Ti2BSn in P63/mmc, neutral Ti vacancy, 32-atom cell, from the pure elements
functional: SCAN
remark: doubtful: it includes the strain energy of another functional's geometry
formation enthalpy: 5.48 eV

Na₄MgAu in I422, neutral Au vacancy defect (Vac_Au), 24-atom host supercell
functional: GGA-PBEsol
largest host-atom relaxation distance: 0.096 Å

3R-MoSe₂, atomically thin sheet, 4-layer slab
functional: PBE+D3(BJ)
conduction-band effective mass: 0.68 m0

In in Fm3̄m, (001) surface, t_film = 14.4 Å
functional: r²SCAN
remark: doubtful: it includes the strain energy of another functional's geometry
surface energy per unit area: 0.36 J/m^2
observed: In (I4/mmm): mean surface energy 0.674 J/m² (high temperature, near melting point)

NbFeSb in F-43m, W substituting for Nb, 1 in 8
functional: GGA-PBE
remark: doubtful
total spin magnetic moment of the cell: 0.333 Bohr magnetons
highest spin magnetic moment among all atomic sites: 0.097 Bohr magnetons

wurtzite ZnO in P63mc, (11-20) surface, 8.2 Å film
functional: GGA-PBE
ionization potential: 6.08 eV
observed: ZnO (P63mc): ionisation energy 7.7 eV (hole-blocking layer, quoted as HOMO level)

CaGe, (001) thin film, ≈8 Å thick, Ca → Gd substitution at the outermost Ca sites
functional: DFT-LDA
average nearest-neighbor distance: 2.767 Å
out-of-plane distance between the outermost atoms: 6.072 Å
separation between a replacement atom and the closest atom in the rest of the thin film: 2.994 Å

Cs2SBr3I3 in R3m
functional: PW91
calculated band gap: 0.84 eV

β-Sn₃N₄, neutral N self-interstitial (Nᵢ), 28-atom host supercell, Sn-rich regime
functional: PET-OMat-S (machine-learned potential)
formation enthalpy: 0.61 eV

TiS in P63/mmc, (10-10) surface, 11.1 Å film
functional: GGA-PBEsol
WF: 4.01 eV

CrN in I4/mmm
functional: GGA-PBEsol
lattice parameter along the a axis: 2.884 Å
unit-cell parameter c: 4.063 Å

Be₆TeSe₅ in Cm
functional: GGA-PBE
mean atomic volume: 18.3 Å³ per atom

LaGe₂NbO₈ in I4̄m2
functional: GGA-PBEsol
mean atomic volume: 12.6 Å³ per atom

SiC in P6₃/mmc
functional: non-SCC DFTB (tight binding)
mean atomic volume: 11.5 Å³ per atom
observed: SiC (24-layer polytype, R3m): volume 10.37 Å³/atom (diffraction)

Ni₂AgSn in Fm3̄m, (110) surface, t_film = 8.6 Å
functional: GGA-PBEsol
electronic density of states near the Fermi level (within about 0.2 eV): 0.632 states/eV per atom

BaHf₃O₆ in R3m
functional: LAK
electronic density of states near the Fermi level (within about 0.4 eV): 0.410 states/eV per atom

V₃GeN in Cmcm
functional: r²SCAN
lattice parameter along the a axis: 3.025 Å
unit-cell edge length b: 10.04 Å
unit-cell parameter c: 7.725 Å
mass per unit volume: 6.782 g/cc
average nearest-neighbor distance: 2.099 Å
shortest interatomic contact: 1.962 Å

ordered ZnS₀.₆Se₀.₄ in R3m, (112̄0) surface, t_film = 7.6 Å
functional: HSE
electron affinity χ: 2.96 eV

LiNiCdIn in F4̄3m, (110) surface, t_film = 9.0 Å
functional: PW91
WF: 3.87 eV

ordered Sr₀.₅Ca₀.₅H₂, (010) thin film, ~14 Å thick, indexed on the ordered crystal's axes, outermost H replaced by F
functional: GGA-PBEsol
calculated band gap: 2.74 eV

ordered Ga₀.₇₅Al₀.₂₅N in P3m1, As substituting for N (As_N) (site 3 of 4), 1/16 substitution
functional: GGA-PBE
lattice parameter along the a axis: 3.248 Å
unit-cell parameter c: 10.57 Å
doped-site bond distance d_avg, averaged over the 4 nearest neighbours: 2.253 Å
ΔV/V (per-atom volumes): 5.170 %

Bi₂Te₃, neutral Bi vacancy defect (Vac_Bi) in a sheet, 35-atom host supercell
functional: GGA-PBEsol
remark: doubtful
WF: 5.27 eV

CuAl2-type Ta₂Ni
functional: revPBE
electronic density of states near the Fermi level (within about 0.4 eV): 0.921 states/eV per atom

SnGeO4 in P-421m, (100) surface, 9.2 Å film
functional: CHGNet 0.3.0 (machine-learned potential)
surface energy per unit area: 0.75 J/m^2